Q: What does DFT-PBEsol give for a neutral Ti-on-Sb antisite (next to 2 Pt and 8 Ti) in Ti10PtSb5 (space group I422) (32-atom cell, from the pure elements)?
A: The formation energy is 1.06 eV.

Q: What does DFT-PBEsol give for K4Ag3AuZr2S8 (space group C2)?
A: The CBM effective mass is 0.36 m₀.

Task: estimate the DFT (LDA) result for the (010) surface of BeZn2S3 (space group Imm2) (16.5 Å film) (remark: doubtful: it includes the strain energy of another functional's geometry).
Answer: surface energy γ 0.68 J m⁻²

Q: What does DFT-r2SCAN give for the (11$\bar{2}$0) facet of Ta$_2$NbCN$_2$ (space group P3m1) (5.9 Å slab)?
A: The surface energy γ is 3.06 J m⁻².

Q: What does r2SCAN+rVV10 give for the (10$\bar{1}$0) facet of Y$_2$MnGa$_3$ (space group P6$_3$/mmc) (14.3 Å slab)?
A: The work function Φ is 3.10 eV.

Q: What does DFT-PBEsol give for Pd substituting for Cu in CuPN2 (space group I-42d) (1 in 16)?
A: The net spin magnetisation per cell is 1 μ_B and the largest local spin magnetic moment μ$_{spin}$ is 0.476 μ_B.

Q: What does DFT-r2SCAN give for aluminum incorporated on the arsenic sublattice in Ba$_4$AsSe$_2$ (space group Cmcm) (25% Al doping)?
A: The density of electronic states g(E) within roughly 0.4 eV on either side of the Fermi level is 0.541 states/eV per atom.

Q: What does DFT-r2SCAN give for ZrCoGa$_2$ (space group Cmcm)?
A: The computed bandgap energy is 0.00 eV.

Q: What does r2SCAN+rVV10 give for Tl$_2$HgSiSe$_4$ (space group I$\bar{4}$2m)?
A: The computed minimum direct band gap is 1.202 eV.

Task: estimate the DFT-r2SCAN result for a neutral Mo vacancy (site 4 of 4) in TaMo3 (space group P4/mmm) (32-atom cell, Ta-rich).
Answer: formation energy 3.52 eV

Measurements on undoped SrHfO3 (cubic perovskite, Pm-3m) find a band gap of 6.1 eV.
Q: What does DD-r2SCANH give for neutral antisite hafnium on the strontium sublattice in SrHfO$_3$ (space group R$\bar{3}$c) (periodic cell with 40 atoms)?
A: The computed largest gap near E$_F$ is 4.237 eV and the computed E$_{LUMO}$ − E$_{HOMO}$ is 2.720 eV.

Q: What does DFT-r2SCAN give for Ni$_7$LiCu$_4$ (space group Pmm2)?
A: The total magnetic moment per atom is 0.31 μ_B/atom.

Task: estimate the DFT-HSE06 result for the neutral neon interstitial in K$_3$YCl$_6$ (space group R$\bar{3}$) (30-atom supercell, referenced to the pure elements) (remark: doubtful: it includes the strain energy of another functional's geometry).
Answer: formation energy 0.24 eV

Task: estimate the DFT-HSE06 result for CsRbNa$_2$Zn$_2$S$_4$ (space group C2).
Answer: crystal density 3.303 g/cm^3, average nearest-neighbor distance ⟨d$_{NN}$⟩ 2.660 angstrom, cell parameter a 7.983 angstrom, cell length b 12.04 angstrom, c-axis lattice parameter 6.447 angstrom and lattice parameter β (conventional cell) 121.9 degrees

Q: What does r2SCAN+rVV10 give for Sc$_6$Al$_2$PO$_{11}$ (space group P1) (mid pair) (remark: doubtful: it includes the strain energy of another functional's geometry)?
A: The E$_{int}$ of the pair (< 0 for attraction) is -3.192 eV.

Q: What does DFT-PBEsol give for EuNiGe$_3$ (space group I4mm)?
A: The formation energy per atom is -0.62 eV atom⁻¹.

Q: What does DFT-r2SCAN give for a neutral arsenic vacancy in ordered AlP$_{0.5}$As$_{0.5}$ (space group C2/m) (periodic cell with 32 atoms)?
A: The average outward breathing displacement of the defect's nearest neighbours is 0.096 angstrom and the maximum host-atom displacement is 0.122 angstrom.

Q: What does PBEsol+DMFT give for magnesium incorporated on the germanium sublattice in Mn$_2$CoGe (space group F$\bar{4}$3m) (sublattice concentration 1/8)?
A: The maximum long-time d-shell magnetic moment in the paramagnetic phase is 3.333 μ_B and the largest unscreened (instantaneous) d-shell local moment is 3.535 μ_B.

Task: estimate the PET-OMat-S (machine-learned potential) result for vanadium incorporated on the scandium sublattice in Sc$_2$TiSnN (space group P4/mmm) (sublattice concentration 1/12).
Answer: substitution energy 1.46 eV

Task: estimate the DFT-HSE06 result for the (110) facet of Zr$_4$ZnIn (space group C2/m) (3.6 Å slab).
Answer: work function Φ 3.31 eV

Task: estimate the vdW-DF-cx result for RuPtNi$_2$Al$_4$ (space group P4mm).
Answer: density of electronic states g(E) within roughly 0.4 eV on either side of the Fermi level 0.396 states/eV per atom

Q: What does DFT-PBEsol give for Nb$_2$MoWO$_{10}$ (space group P$\bar{4}$m2)?
A: The mean atomic volume is 14.0 Å^3/atom.

Task: estimate the DFT-PBEsol result for neutral antisite cobalt on the hafnium sublattice in HfCoSn (space group P$\bar{6}$2c) (periodic cell with 36 atoms).
Answer: average outward breathing displacement of the defect's nearest neighbours -0.049 angstrom and maximum host-atom displacement 0.209 angstrom

Experimentally, undoped ScCuO2 (3-layer polytype, R-3m) has an optical gap of 3.88 eV (powder, UV-vis absorption spectra).
Task: estimate the DFT-HSE06 result for selenium incorporated on the copper sublattice in 3R-ScCuO$_2$ (sublattice concentration 1/7).
Answer: computed largest gap near E$_F$ 2.517 eV, computed E$_{LUMO}$ − E$_{HOMO}$ 0.000 eV, net spin magnetisation per cell 1 μ_B and largest local spin magnetic moment μ$_{spin}$ 0.299 μ_B

Q: What does DFT-HSE06 give for the (010) facet of LiAuP$_2$ (space group C2/m) (11.3 Å slab)?
A: The work function Φ is 4.99 eV.

Q: What does DFT-PBEsol give for a (001)-oriented slab of VFe$_2$Pt$_2$ (approximately 8 Å in thickness, {110}-oriented in the parent tetragonal frame, nickel in place of the outermost platinum) (remark: doubtful)?
A: The density of electronic states g(E) within roughly 0.2 eV on either side of the Fermi level is 1.265 states/eV per atom, the spin polarization P close to the Fermi level is -33.77 % and the largest local spin magnetic moment μ$_{spin}$ is 2.611 μ_B.

Task: estimate the BEEF-vdW result for the (11$\bar{2}$0) facet of V$_4$ZnAlC$_2$ (space group P$\bar{6}$m2) (7.2 Å slab).
Answer: work function Φ 3.96 eV

Q: What does HISS give for the (311) facet of Pd$_3$In (space group Pm$\bar{3}$m) (6.0 Å slab)?
A: The density of electronic states g(E) within roughly 0.2 eV on either side of the Fermi level is 0.249 states/eV per atom.

Task: estimate the DFT (LDA) result for the (010) surface of Ag2CdSiSSe3 (space group Cm) (8.2 Å film) (remark: doubtful: it includes the strain energy of another functional's geometry).
Answer: surface energy γ 0.53 J m⁻²

Task: estimate the DFT-HSE06 result for bismuth incorporated on the germanium sublattice in ordered Ge$_{1.5}$Si$_{1.5}$N$_4$ (space group R3) (sublattice concentration 1/6).
Answer: computed largest gap near E$_F$ 1.278 eV, computed E$_{LUMO}$ − E$_{HOMO}$ 0.961 eV, net spin magnetisation per cell 1 μ_B and largest local spin magnetic moment μ$_{spin}$ 0.233 μ_B

Q: What does PET-OMat-S (machine-learned potential) give for MgPb$_3$Sn$_2$Se$_6$ (space group P3m1)?
A: The formation energy per atom is -0.62 eV atom⁻¹.

Q: What does DFT-PBEsol give for ZrTaW$_2$C$_4$ (space group P2$_1$/m)?
A: The density of electronic states g(E) within roughly 0.4 eV on either side of the Fermi level is 0.294 states/eV per atom.